Simulation summary

crystal	space group	case	method	remark	result	experiment
BaMg2Se3	Cmcm	-	r2SCAN+rVV10	-	lowest optical phonon frequency ω_opt(Γ) 49 1/cm; maximum phonon frequency ω_max at Γ (with NAC) 364 1/cm	-
Y3GaN2	P63/mmc	-	r2SCAN	-	average volume per atom 18.0 Å³ per atom	-
BaSe3	P-421m	temperature: 300	HSE06	-	lattice thermal conductivity along the most conductive direction at 300 K from the Boltzmann transport equation with HSE06 0.91 W/mK; directionally averaged lattice thermal conductivity κL of the isotopically pure crystal at 300 K from the HSE06 phonon BTE 0.88 W/mK; four-phonon scattering fraction for heat-carrying phonons at 300 K (BTE, HSE06) 8.5 %; Λ50 at 300 K (phonon BTE, HSE06) 11.5 nm; a-axis lattice thermal conductivity at 300 K (BTE, HSE06) 0.91 W/mK; phononic thermal conductivity κph parallel to the crystallographic b axis at 300 K from the BTE at the HSE06 level 0.91 W/mK	thermal conductivity 1.07 W/(m K) (polycrystal, 295 K, total thermal conductivity of a semiconductor)
monoclinic FeAsO4	-	-	r2SCAN+U	-	compression modulus 82 GPa	-
MgCdSe2	I-42d	temperature: 300	r2SCAN+rVV10	-	lattice thermal conductivity along the most conductive direction at 300 K (BTE, r2SCAN) 5.18 W/mK; direction-averaged phonon thermal conductivity of the isotopically pure crystal at 300 K from the Boltzmann transport equation with r2SCAN 5.30 W/mK; r2SCAN BTE 4ph share of heat-carrying phonon scattering at T = 300 K 19.4 %; phonon mean free path at 50% cumulative lattice thermal conductivity at 300 K (BTE, r2SCAN) 123.5 nm; lattice thermal conductivity along the a axis at 300 K from the Boltzmann transport equation with r2SCAN 5.18 W/mK; κph(300 K) parallel to b from the Peierls–Boltzmann equation at the r²SCAN level 5.18 W/mK	-
MgB4	Pnma	-	r2SCAN	-	density ρ 2.53 g/cm^3; energy relative to competing phases -7 meV/atom; cohesive energy (E_coh) 5.47 eV atom⁻¹	density 2.495 g/cm³ (pycnometry)
LaSbS3	Pnma	-	HSE06	-	calculated direct band gap 1.82 eV	-
ErCdGa	P-62m	(20-21) surface	r2SCAN	-	E_surf 1.28 J/m^2	-
Ba3ZnNb2O9	P-3m1	-	TASK	-	calculated Eg^dir − Eg (TASK) 0.23 eV	-
CaYIn	P63/mmc	-	linear response in r2SCAN	-	dimensionless e-ph coupling constant 0.08	-
Tb5AsSe5	C2/m	-	r2SCAN+rVV10	-	E_form -2.14 eV atom⁻¹	-
Mg3Nb2O8	Cmce	-	the Bethe-Salpeter equation for an X-ray absorption spectrum (on r2SCAN's bands)	at one of O's 3 sites	Bethe–Salpeter O 1s photoabsorption cross section at the lowest-energy peak 2.42 Mb	-